GGA-PBEsol predicts that hexagonal AuCu4In3 (P-6m2) (pressurized to 5 GPa) has an a-axis lattice constant of 2.923 Å, a unit cell dimension c of 17.55 Å, a D_calc of 10.18 g/cm3, a mean nearest-neighbour distance of 2.590 Å and a mean distance between the copper site and the 3 closest atoms of 2.430 Å.
PET-MAD-S 1.6 (machine-learned potential) gives monoclinic Na2AlInSi4O12 (C2) (ε_biax = -1.2% in the (001) plane) an E(ε) − E(0) of 2.205 meV atom⁻¹ and a mean in-plane normal stress in the tension-positive convention of -2.844 GPa.
MACE-MPA-0 (machine-learned potential) predicts that trigonal HfVC (P3m1) has a lowest zone-center optical phonon frequency (negative if imaginary) of 144.8 cm⁻¹.
HSEsol predicts that trigonal ordered Sn0.25Ge0.75 (P3m1) (shear strain of +3% between the [1-100] and [11-20] directions) (remark: doubtful: the step to a band edge, which was taken from another method's bands, may not hold here) has a calculated Eg of 0.00 eV.
GW (G0W0@LDA) gives HfSSe (P3m1) (+1% biaxial strain in the (0001) plane, other dimensions held) a calculated Eg of 1.30 eV.
rSCAN predicts that orthorhombic ordered Ga0.5Al0.5As (Pmn2_1) (remark: doubtful: it includes the strain energy of another functional's geometry) has a ΔE relative to the Cm configuration of -0.298 meV atom⁻¹.
DFT-LDA predicts that fluorite-type SrF2 (+2% (110) biaxial strain, out-of-plane dimension fixed) has a lowest zone-center optical phonon frequency (negative if imaginary) of 208.1 cm⁻¹.
PBE0@PBE predicts that tetragonal Sr2ZrSnO6 (P4/mmm) (pressurized to 9 GPa) has a calculated Eg of 5.41 eV.
GGA-PBE predicts that monoclinic CdIn2Se2Te2 (C2) (uniaxially strained by -1.5% along [100]) has a directionally averaged hole effective mass (harmonic mean) of 0.179 m₀, an E(ε) − E(0) of 1.206 meV atom⁻¹ and a uniaxial normal stress (compression negative) of -0.697 GPa.
r²SCAN predicts that cubic ordered Hf0.25Ti0.75N (Pm-3m) has a heat of formation of -1.95 eV per atom.
HSE06@PBE gives cubic MgHfO3 (Pm-3m) a calculated minimum direct energy gap of 2.680 eV.
GGA-PBE gives hexagonal IrAl5Cu (P-6m2) (ε_biax = +1.5% in the (0001) plane) a volume of 15.5 Å^3/atom.
GGA-PBE gives a nanosheet of TiSnSe4 a density of states N(E) averaged over approximately EF ± 0.2 eV of 0.219 states/eV per atom.
GGA-PBE gives InGa3N4 (Pm) (-2% uniaxial strain along [010]) a lowest zone-center optical phonon frequency (negative if imaginary) of 100.1 cm⁻¹.
revPBE gives rhombohedral Zr2Fe4InAs (R-3m) (fixed Ti2Fe4InAs cell) (remark: doubtful: the gap is so narrow that the bands may be crossed or inverted) a calculated minimum direct energy gap of 0.084 eV.
DFT-LDA gives monoclinic Ti2HfO5 (Cm) (ε_biax = +2.4% in the (001) plane) a calculated Eg of 0.00 eV.
GGA-PBEsol predicts that PbSnPCl (R3m) (remark: without LO-TO splitting) has a highest optical phonon frequency at Γ of 226 cm⁻¹.
GGA-PBE gives tetragonal YScGe (I4/mmm) an a-axis lattice constant of 4.252 Å, a unit cell dimension c of 15.51 Å, a D_calc of 4.889 g/cm3 and a mean nearest-neighbour distance of 2.953 Å.
WC gives orthorhombic Sr2RuO2S2 (Imm2) (remark: doubtful: it includes the strain energy of another functional's geometry) a heat of formation of -1.61 eV per atom.
GGA-PBE predicts that β-Sn3N4 (uniaxially strained by +1.5% along [11-20]) has an E(ε) − E(0) of 0.923 meV atom⁻¹ and a uniaxial normal stress (compression negative) of 1.233 GPa.
HSE06@PBE predicts that a nanosheet of WSeTe (biaxial strain ε∥ = -2.4%) has a calculated minimum direct energy gap of 1.787 eV.
When Si3N4 (P63/m) at ambient pressure is measured, the volume is 10.42 Å³/atom (diffraction). PET-MAD-S 1.6 (machine-learned potential) gives willemite-II Si3N4 (pressurized to 4 GPa) a volume of 9.4 Å^3/atom.
In the lab, unstrained SiC (P3m1) shows a volume of 10.34 Å³/atom (diffraction). Tersoff (force field) predicts that 19H-SiC (P3m1) (uniaxially strained by +1.5% along [0001]) has a volume of 10.2 Å^3/atom.
optB88-vdW predicts that BiCoO2S (Pmm2) (at 4.5 GPa) has a magnetic moment per atom of 0.00 μ_B/atom.
GGA-PBE predicts that Fe6ZnSi (P2/m) (+1.6% uniaxial strain along [100]) has an a-axis lattice constant of 2.558 Å, a unit-cell parameter b of 7.704 Å, a unit cell dimension c of 4.972 Å, a D_calc of 7.471 g/cm3, a mean nearest-neighbour distance of 2.436 Å and a distance from zinc to the closest atom in its first coordination shell of 2.468 Å.
GGA-PBE predicts that monoclinic Ti2MoFe (P2/m) (uniaxially strained by -2% along [001]) has a volume of 14.5 Å^3/atom.
RPBE gives tetragonal SrFeCO2 (P4/mmm) (uniaxially strained by +1.5% along [001]) a magnetic moment per atom of 0.35 μ_B/atom.
GGA-PBE gives α-PbO2-type SnO2 (Pbcn) (remark: doubtful) a directionally averaged hole effective mass (harmonic mean) of 2.268 m₀.
r2SCAN+rVV10 predicts that rhombohedral SbTaC2 (R3m) has a directionally averaged hole effective mass (harmonic mean) of 0.616 m₀.
MEAM (force field) predicts that Ni2Al (P-3m1) (-1% biaxial strain in the (11-20) plane) (remark: doubtful: this method may have relaxed the cell to another structure than the given one) has a volume of 11.4 Å^3/atom.
WC gives tetragonal Tl2Cd2Cl3I3 (P-4m2) a calculated minimum direct energy gap of 1.414 eV.
GGA-PBE gives trigonal V2CN (P-3m1) (ferromagnetic order) a density of states N(E) averaged over approximately EF ± 0.4 eV of 0.672 states/eV per atom, a spin polarization around the Fermi energy of -6.09 % and a highest spin magnetic moment among all atomic sites of 0.405 Bohr magnetons.